Calculated properties

crystal; symmetry; system; measured; functional; E_f [eV atom⁻¹]
Mg2ZnBe2Se5; C2; -; -; r2SCANh; -1.1
Li6OS2; P-3m1, no. 164; -; -; DFT-PBE; -1.4
BeLi3RbO3; Aem2, no. 39; -; -; DFT-r2SCAN; -2.1
SnY2CaTe2; P-3m1, no. 164; -; -; DFT-r2SCAN; -1.5
MgV2Ni3Sb3; Imm2; -; -; DFT-r2SCAN; -0.3
OsZrB; Pmma, no. 51; -; -; DFT-r2SCAN; -0.7
TiBaS3; P63/mmc, no. 194; -; -; r2SCAN+rVV10; -2.0
RbNbMo2S3; P21/m; -; -; DFT-PBE; -0.8
CuRh3Tb2; R-3m, no. 166; -; -; DFT-r2SCAN; -0.7
Rb2SnO2; P212121; -; -; DFT-r2SCAN; -1.5
SnAcAlBr8; I-4, no. 82; -; -; optB86b-vdW; -1.3
MgMnZn2; Fm-3m; -; -; DFT-r2SCAN; -0.1
Ti2SiO6; P-1; -; -; DFT-r2SCAN; -3.2
InNa5S4; P21/m, no. 11; -; -; r2SCAN+rVV10; -1.2
FeSbO4; I41md; -; -; r2SCAN+rVV10; -1.7
NaAu3Se2; P-3m1; -; -; DFT-r2SCAN; -0.3
Cu2LiPS4; I-42m, no. 121; -; -; DFT-r2SCAN; -0.6
MoO3; Cmcm, no. 63; -; MoO3 (Pnma): formation enthalpy -180 kcal/mol; DFT-r2SCAN; -2.0
Li3Mn4O8; C2/m; -; -; DFT-r2SCAN; -2.1
Ti4Rb2O9; P-1, no. 2; no spin; -; DFT-r2SCAN; -3.0
SnMnSr2O6; I4/m, no. 87; -; -; DFT-r2SCAN; -2.5
Cu6W5Ti3; P4mm, no. 99; -; -; DFT-PBE; -0.1
Fe8Ge3O16; Cm, no. 8; -; -; r2SCAN+U; -1.7
USi2; I41/amd, no. 141; -; formation enthalpy -131 kJ/mol, or -0.451 eV/atom (direct-reaction calorimetry); DFT-r2SCAN; -0.4
CuLuS2; Pnma, no. 62; -; -; r2SCAN+rVV10; -1.6
NaFe2(PO4)2; Pmma; -; -; r2SCAN+U; -2.2
Pd2GaSn; P21/m; -; -; DFT-r2SCAN; -0.5
TlAsO3; R-3, no. 148; no spin; -; DFT-r2SCAN; -1.3
α-SnO; -; -; formation enthalpy -68.4 kcal/mol (single crystal, 298 K); DFT-PBE; -1.3
InRbCs2Cl6; P1, no. 1; -; -; r2SCAN+rVV10; -2.0
PtTi; Cmcm, no. 63; no spin; -; DFT-r2SCAN; -1.0
AlSb2Te2BrCl4; C2/c; -; -; r2SCAN+rVV10; -1.0